compound; symmetry; case; theory; remark; result; lab value
tetragonal HfNbO6Sr2; P4/mmm; on the lattice of Ba2HfNbO6; DFT (PBE); -; density of states at the Fermi energy 0.256 states/eV per atom; -
hexagonal MoNbSe4; P-6m2; -; PBE+D3(BJ); -; D(E) averaged from about 0.2 eV below to about 0.2 eV above EF 0.466 states/eV per atom; -
cubic MgO3V; Pm-3m; -; DFT (PBEsol); -; mean atomic volume 10.2 Å³ per atom; MgO3V (Cmmm): volume 13.88 Å³/atom (diffraction)
CsNaI2; P-3m1; -; DFT (PBE); -; calculated min. direct gap 3.536 eV; -
orthorhombic ordered Sn0.25Ge0.75O2; Cmmm; -4.5% uniaxial strain along [001], other dimensions held; PET-MAD-S 1.6 (machine-learned potential); -; "strain energy per atom 36.81 meV atom⁻¹; uniaxial stress (+ tensile, − compressive) -27.71 GPa"; -
HfWV2S8; P2/m; -; DFT-LDA; -; formation enthalpy -1.00 eV per atom; -
AlTaCSi; R3m; -; DFT (PBE); -; formation enthalpy -0.20 eV per atom; -
rock-salt sodium fluoride; -; -; DFT (PBE); -; mean atomic volume 12.9 Å³ per atom; volume 12.49 Å³/atom (341 K, diffraction)
monoclinic In3S2SbSe4; Cm; +0.5% uniaxial strain along [100]; PBE+D3(BJ); -; "hole effective mass mh* harmonically averaged over directions 0.557 m₀; strain energy per atom 0.096 meV atom⁻¹; uniaxial stress (+ tensile, − compressive) 0.266 GPa"; -
Nb4S3Se5; P3m1; -; GFN1-xTB (tight binding); -; mean atomic volume 16.7 Å³ per atom; -
tetragonal Co2Fe3Pt; P4/mmm; -; PET-OMat-S (machine-learned potential); -; formation enthalpy -0.09 eV per atom; -
Ta5P6; P63/mcm; -; PW91; -; D(E) averaged from about 0.4 eV below to about 0.4 eV above EF 0.419 states/eV per atom; -
tetragonal ordered Zr0.25Ti0.75O2; P-4m2; -; DFT (PBEsol); -; hole effective mass mh* harmonically averaged over directions 2.086 m₀; -
NaScHf2O6; Pmm2; at 3 GPa; DFT (PBE); -; calculated energy gap 3.15 eV; -
trigonal tellurium; -; -; DFT (PBE); -; "C33 65.51 GPa; C44 30.39 GPa; ν (Hill average) 0.213; polycrystalline P-wave velocity 2.623 km/s; speed of sound (shear waves, polycrystal) 1.584 km/s; θD from elastic constants 160.0 K"; C33 71.7 GPa (trigonal, single crystal, 298 K), C44 31.2 GPa (trigonal, single crystal, constant electric field), Poisson's ratio 0.33 (hexagonal), longitudinal speed of sound 2610 m/s (hexagonal, 293 K), transverse speed of sound 1.41 km/s (polycrystal, 98% dense, ultrasonic pulse-echo), Debye temperature 153 K (trigonal)
Co2HfSi2; I4/mmm; -3% biaxial strain in the (001) plane; DFT (PBE); -; relative change in the (001) interplanar spacing 2.304 %; -
hexagonal AlC2Nb; P6_3mc; -; DFT (PBE); -; "C13 100.9 GPa; C33 252.2 GPa; C44 52.76 GPa; ν (Hill average) 0.323; polycrystalline P-wave velocity 7.396 km/s; speed of sound (shear waves, polycrystal) 3.785 km/s"; -
InGaO3; R-3; +0.5% uniaxial strain along [1-100]; PET-OMat-S (machine-learned potential); -; "strain energy per atom 0.182 meV atom⁻¹; uniaxial stress (+ tensile, − compressive) 1.012 GPa"; -
tetragonal N4NbTi3; I4/mmm; +0.5% biaxial strain in the (110) plane; CHGNet 0.3.0 (machine-learned potential); -; "strain energy per atom 0.353 meV atom⁻¹; average in-plane stress (tensile positive) 1.128 GPa"; -
Sn2SSe; -; sheet; PBE0@PBE; -; calculated energy gap 1.90 eV; -
PbZrO3; P4mm; -; DFT (r2SCAN); -; calculated energy gap 2.60 eV; -
monoclinic ordered In0.5Ga0.25Al0.25Sb; Cm; +3% biaxial strain in the (001) plane; DFT-LDA; -; mean atomic volume 31.8 Å³ per atom; -
wurtzite gallium(III) nitride; -; +2% biaxial strain in the (0001) plane; DFT (PBEsol); without LO-TO splitting; highest Γ-point phonon frequency 661 cm-1; unstrained GaN (P63mc): highest zone-centre phonon 692 cm⁻¹ (300 K, inelastic x-ray scattering)
orthorhombic Co4Fe3Pd4Pt; Pmm2; -1.5% biaxial strain in the (010) plane; DFT (PBEsol); -; net spin moment 1.44 Bohr magnetons per atom; -